At the HSE06@PBE level, a 2D sheet of SnS (tin(II) sulfide) shows an ionisation energy of 4.72 eV.

According to PET-OMat-S (machine-learned potential), NbO₆Sr₂V (space group P4/mmm) (-1.5% biaxial strain in the (001) plane) has a mean atomic volume of 12.8 Å³ per atom.

At the DFT-PBE level, TiMo3N2 (space group Imm2) (+2.25% shear strain between [010] and [100]) shows a mean density of states in a window of roughly ±0.2 eV centred on E_F of 0.386 states/eV per atom.

According to MS2, fluorite-type Ga₂Pt has a formation energy from the elements of -0.60 eV/atom.

At the DFT-PBEsol level, Pb₂S₂SeSn (space group Imm2) shows a unit-cell parameter a of 4.170 Å, a unit-cell parameter b of 5.921 Å, a c-axis lattice parameter of 12.54 Å, a crystallographic density D_x of 7.254 g cm⁻³, a nearest-neighbor distance averaged over all atoms of 2.914 Å and a shortest bond length from Pb to its first coordination sphere of 2.915 Å.

According to DFT-PBE, BaO₆Ru₂Sr (space group Fm3̄m) (remark: doubtful) has a maximum local spin moment of 0.963 μ_B.

At the DFT-r2SCAN level, ordered AlAs₀.₅Sb₀.₅ (space group R3m) (+2% uniaxial strain along [11-20]) shows a lowest optical phonon frequency at Γ (imaginary shown as negative) of 63.83 cm-1.

According to rVV10, Bi₂GeSb₂Te₇ (space group P3m1) has a unit-cell parameter a of 4.418 Å, a c-axis lattice parameter of 24.10 Å, a crystallographic density D_x of 6.634 g cm⁻³ and a nearest-neighbor distance averaged over all atoms of 3.095 Å.

At the DFT-r2SCAN level, CoNiSi4 (space group P4/mmm) (-2.4% uniaxial strain along [100]) shows a mean density of states in a window of roughly ±0.2 eV centred on E_F of 0.164 states/eV per atom.

At the DFT-PBE level, cubic BZO (space group Pm3̄m) shows a calculated bandgap energy of 3.23 eV. Experiment gives it a band gap of 4.76 eV (cubic perovskite, UV-visible transmittance).

According to DFT-HSE06, CrLiS₂ (space group C2/m) (+1.6% biaxial strain in the (001) plane, other dimensions held) has a calculated bandgap energy of 2.16 eV.

According to DFT-PBEsol, CuAu-ordered InGaSb2 (space group P-4m2) (-2.4% uniaxial strain along [100]) (remark: without LO-TO splitting) has a top zone-centre optical mode of 208 cm-1.

According to PBE+U, CoGeO₄Zn (space group Pnma) has a formation energy from the elements of -1.77 eV/atom.

At the DFT-PBE level, Pt (platinum) shows a second-order elastic constant C44 of 68.59 GPa. Measurements on it find a C44 of 76.5 GPa (single crystal, 300 K).

According to DFT-PBE, ordered Sn₀.₅Si₀.₅O₂ (space group P2₁) (at 4.5 GPa) has an electron band mass of 0.48 m_e.

At the SevenNet-l3i5+D3(BJ) (machine-learned potential) level, Bi₂Sb₄SeTe₈ (space group Cm) (+4.5% biaxial strain in the (100) plane, other dimensions held) shows an E(ε) − E(0) of 25.65 meV per atom and a mean biaxial stress (tension positive) of 2.431 GPa.